First-principles data

- In3ICl2 (space group Cmcm): r2SCAN+rVV10 mean atomic volume 32 Å³ per atom
- Li4MgP2 (space group R3m): DFT-HSE06 total magnetic moment per atom 0.0 μB/atom
- Fe2PdGe (space group P4/mmm): DFT-r2SCAN mass density 8.97 g cm⁻³, formation energy with respect to competing phases 142 meV/atom, cohesive energy E_c 4.42 eV per atom, DOS at E_F 0.57 per eV per atom
- Ba3AcGaSi7 (space group P-6m2): r2SCAN, from the optical spectrum conduction-electron plasma energy 3.95 eV
- CaRe2O8 (calcium perrhenate) (space group P4/nnc): DFT-r2SCAN (remark: without LO-TO splitting) highest-frequency Γ mode without LO–TO splitting 1023 cm⁻¹
- AgAlTe2 (space group I-42d): DD-r2SCANH with spin-orbit coupling excess of the smallest direct bandgap over the fundamental bandgap at the DD-r2SCANH level 0.00 eV
- C15 HfMo2: DFT-r2SCAN mean atomic volume 18 Å³ per atom [lab value: volume 17.97 Å³/atom (diffraction)]
- RbBS4 (space group C2/c): r2SCAN+rVV10 mean atomic volume 25 Å³ per atom